r2SCAN+rVV10 predicts that monoclinic C4H6B12Cs2I12N2 (space group C2/m) has a hole mass 8° off the a-axis of 1.8 m_0, a m_h* along b of 3.8 m_0 and a hole effective mass at 8° from the normal to the ab plane of 12 m_0. r²SCAN predicts that La2IrGa3 (space group Fmmm) has a reflectivity at 450 nm of 45 %, a reflectivity at 550 nm of 40 %, a reflectivity at 633 nm of 50 % and a reflectivity at 650 nm of 52 %. r²SCAN predicts that CaMgSn (space group Pnma) has an imaginary part of the interband dielectric function at 0.5 eV of 0.75, an imaginary part of the interband dielectric function at 0.75 eV of 0.82, an imaginary part of the interband dielectric function at 1 eV of 1.3, an imaginary part of the interband dielectric function at 1.25 eV of 3.8, an imaginary part of the interband dielectric function at 1.5 eV of 11 and an imaginary part of the interband dielectric function at 2 eV of 26. r2SCAN+rVV10 predicts that rhombohedral Cu3TiTe3Se (space group R3m) has an EFG tensor eigenvalue V_zz for Cu of -1.70 ×10²¹ V/m², an electric field gradient asymmetry η at the copper nucleus of 0.74, a size of the Cu NMR quadrupolar coupling C_Q of 9.03 MHz, a highest pure quadrupole resonance frequency of copper of 4.90 MHz, an EFG tensor eigenvalue V_zz for Ti of 0.00 ×10²¹ V/m² and an EFG tensor eigenvalue V_zz for Te of -18.8 ×10²¹ V/m². r²SCAN gives Sr2Ag4Ga3Al (space group P-4m2) a hyperbolic spectral bandwidth Δ(ħω) of 0.00 eV and an absorptive part ε_2 of the interband dielectric function averaged from 800 to 2500 nm of 34. GW (G0W0@r2SCAN) predicts that In2Te3 (space group Imm2) has a theoretical band gap of 1.13 eV. In the lab, In2Te3 (α, F-43m) shows a band gap of 1.1 eV (298 K). r2SCAN+rVV10 predicts that trigonal BiSn4Te7 (space group P-3m1) has an average Bader charge of Bi of 0.73 e, an average Bader charge of Sn of 0.70 e and an average Bader charge of Te of -0.51 e. r²SCAN gives orthorhombic Hf2Ga2Al (space group Fdd2) an average Bader charge of Hf of 1.23 e, an average Bader charge of Ga of -1.47 e and an average Bader charge of Al of 0.49 e. r²SCAN predicts that hexagonal LaPdTl (space group P-62m) has a mean atomic volume of 24.6 Å³ per atom. Experimentally, LaPdTl (P-62m) has a volume of 24.02 Å³/atom (diffraction). r²SCAN predicts that tetragonal BaRh4Sn6 (space group I-42m) has an imaginary part of the interband dielectric function at 3 eV of 16 and an imaginary part of the interband dielectric function at 5 eV of 9.2. r2SCAN+U predicts that weberite Na2MnGaF7 has a CBM effective mass of 0.56 m_0. r2SCAN+rVV10 gives RbPbTbBr6 (space group P-31c) a mean atomic volume of 38.6 Å³ per atom. r²SCAN predicts that Mg2AgZnGa (space group P21/m) has a G of 24.6 GPa, an elastic modulus of 65.4 GPa, a Poisson ratio of 0.33, a density ρ of 5.36 g/cc, a bulk modulus of 63.8 GPa and a universal anisotropy index A^U of 1.5. r²SCAN predicts that tetragonal SrLa3V4O16 (space group P-4m2) has a logarithmic derivative of the magnetic moment with respect to volume of 0.46 and a bulk modulus of 99.0 GPa. r²SCAN predicts that orthorhombic ScSn5 (space group Cmmm) has an electron occupation of the 3d subshell per scandium atom of 1.9, an E_F-referenced center of mass of the occupied Sc 3d partial DOS of -1.82 eV, an electron occupation of the 5s subshell per tin atom of 1.6, an E_F-referenced center of mass of the occupied Sn 5s partial DOS of -6.75 eV, an electron occupation of the 5p subshell per tin atom of 2.5 and an E_F-referenced center of mass of the occupied Sn 5p partial DOS of -3.23 eV. r2SCAN+rVV10 gives trigonal ordered Rb1.5K0.5LiBi (space group P3m1) an effective mass of holes in the a–b plane of 1.0 m_0 and a hole mass parallel to the c-axis of 4.2 m_0. r2SCAN+rVV10 gives monoclinic BaLa5Se6 (space group C2/m) a density of states at the Fermi level of 0.54 per eV per atom. r2SCAN+U+rVV10 gives CoGa2I8 (space group C2/m) a modulus of the Co atomic spin moment with SO coupling of 2.63 Bohr magnetons. r²SCAN predicts that YMn3B2 (space group P6/mmm) has an ε′(633 nm) of 2.2 and a dielectric loss factor ε″ at 633 nm wavelength of 19. r2SCAN+rVV10 gives trigonal Ta2NbSe2S4 (space group P3m1) an average Bader charge of Ta of 1.88 e, an average Bader charge of Nb of 1.49 e, an average Bader charge of Se of -0.73 e and an average Bader charge of S of -0.95 e. r2SCAN+rVV10 gives monoclinic C16H17NO2S (space group P21) a bulk modulus B_0 of 11 GPa. r²SCAN gives monoclinic La3Ni3Si (space group C2/m) a reflectivity at 450 nm of 52 %, a reflectivity at 550 nm of 53 %, a reflectivity at 633 nm of 57 % and a reflectivity at 650 nm of 57 %. r²SCAN predicts that tetragonal Cu3AlS4 (space group I-42m) has a mean atomic volume of 17.9 Å³ per atom. r²SCAN gives trigonal LaPdCrO6 (space group P-31c) an electron occupation of the 3d subshell per chromium atom of 3.9, a barycentre of the filled part of the Cr 3d band referenced to the valence band edge E_v of -3.78 eV, an electron occupation of the 2p subshell per oxygen atom of 4.8 and a barycentre of the filled part of the O 2p band referenced to the valence band edge E_v of -3.24 eV. r²SCAN gives 51R-silicon carbide an effective mass of electrons in the (001) plane of 0.36 m_0 and an effective mass of electrons along the crystallographic c axis of 5.6 m_0. Measurements on SiC (4H, P63mc) find an electron mass of 0.42 m_e (in the basal plane, 300 K, average perpendicular to c) and an electron mass of 0.32 m_e (along c). r²SCAN predicts that monoclinic TlCaF5 (space group C2/c) has a CBM effective mass of 0.80 m_0. r²SCAN predicts that hexagonal Sc6NiIn2 (space group P-62m) has a magnetic moment of 0.35 μB per atom. r²SCAN gives monoclinic LaNb3O9 (space group P21/m) an electron occupation of the 2p subshell per oxygen atom of 4.8 and a barycentre of the filled part of the O 2p band referenced to the valence band edge E_v of -1.98 eV. r²SCAN gives tetragonal TiAgAuIn (space group I-4m2) a density of states at the Fermi level of 0.42 per eV per atom. r2SCAN shifted to the HSE06 gap gives rhombohedral LiBiIn2O6 (space group R3) a theoretical absorption edge offset above E_g of 0.39 eV, an optical absorption edge at 10 μm⁻¹ (direct transitions only) of 3.43 eV, a direct contribution to the absorption coefficient at 589 nm of 0.00 per μm and a photovoltaic efficiency limit of a 0.5 μm film from direct optical transitions of 7.2 %. r²SCAN gives Sc2Pt2InAl3 (space group Cm) an elastic tensor component C44 of 93.1 GPa, an elastic tensor component C55 of 66.3 GPa, an elastic tensor component C66 of 49.3 GPa, an elastic tensor component C15 of 1.0 GPa, an elastic tensor component C25 of -1.4 GPa and an elastic tensor component C35 of 2.7 GPa. HSE06 gives triclinic C16H14N2O2S (space group P-1) a theoretical E_g (direct) of 3.68 eV and a theoretical band-gap energy (incl. SOC) of 3.61 eV.